BLYP run on HfTaNbZrO8 [#35], lattice fixed to that of HfTaNbTiO8 (remark: doubtful) finished: density of states within about 0.4 eV of the Fermi level = 0.495 states/eV per atom
SevenNet-l3i5 (machine-learned potential) run on Li2TaNbO6 [#123] finished: lowest optical phonon at the zone centre (negative if imaginary) = -234.7 cm⁻¹
PET-OMat-S (machine-learned potential) run on CaTl2Si2 [P4mm] (remark: without LO-TO splitting) finished: highest zone-center phonon = 379 cm-1
PET-OMat-S (machine-learned potential) run on Si2SSe3 [#5] finished: bulk modulus = 19 GPa
PBEsol run on NbVO5 [#8], biaxially strained by +1.6% in the (001) plane, cell otherwise fixed finished: calculated smallest direct gap = 1.796 eV
PBE+D3(BJ) run on Bi7AsSe4 [#156] finished: density of states within about 0.4 eV of the Fermi level = 0.390 states/eV per atom
PBEsol run on NaCl-type SnS finished: volume = 24 Å³/atom [observed: volume = 24.39 Å³/atom (diffraction)]
PBE run on TaN [#194] finished: lowest optical phonon at the zone centre (negative if imaginary) = 113.8 cm⁻¹